Within MACE-MPA-0 (machine-learned potential), PbHgS2 (space group C2/m) is found to have a volume of 24.2 Å³ per atom. Cr2Pd2AgAu3 (space group Fmmm) was studied in r²SCAN+rVV10, where its volume equals 15.9 Å³ per atom. Within rev-vdW-DF2, Sb4Te3 (space group R-3m) (-2.25% biaxial strain parallel to (0001)) is found to have a volume of 31.6 Å³ per atom. Experimentally, unstrained Sb4Te3 (R-3m) has a volume of 31.50 Å³/atom (293 K, diffraction). bcc Fe (space group Im-3m) was studied in r2SCAN meta-GGA, where its volume equals 11.7 Å³ per atom. As measured, it has a volume of 11.73 Å³/atom (diffraction). ZrTe5 (space group Cmcm) was studied in rev-vdW-DF2, where its volume equals 33.5 Å³ per atom. Pt7Sb (space group Fm-3m) was studied in GGA-PBEsol, where its volume equals 15.6 Å³ per atom. Within rVV10, SiH4 (space group I-43m) (-0.8% biaxial strain parallel to (111)) (remark: doubtful: two programs disagree under rVV10) is found to have a volume of 12.5 Å³ per atom. Ga2TeSe (space group Ima2) was studied in GGA-PBEsol, where its volume equals 24.2 Å³ per atom. Within GGA-PBEsol, AuVO3 (space group R-3) is found to have a volume of 11.8 Å³ per atom. Ti2HfMoC4 (space group C2/m) (+0.75% biaxial strain in the (001) plane) was studied in r2SCAN meta-GGA, where its volume equals 10.8 Å³ per atom. Gd2S3-type Y2O3 (space group Pnma) (at 5 GPa) was studied in r2SCAN meta-GGA, where its volume equals 12.4 Å³ per atom. When Y2O3 (Ia-3) at ambient pressure is measured, the volume is 14.91 Å³/atom (diffraction). Within HISS, FePd2PtNi4 (space group Pmmm) is found to have a volume of 13.5 Å³ per atom.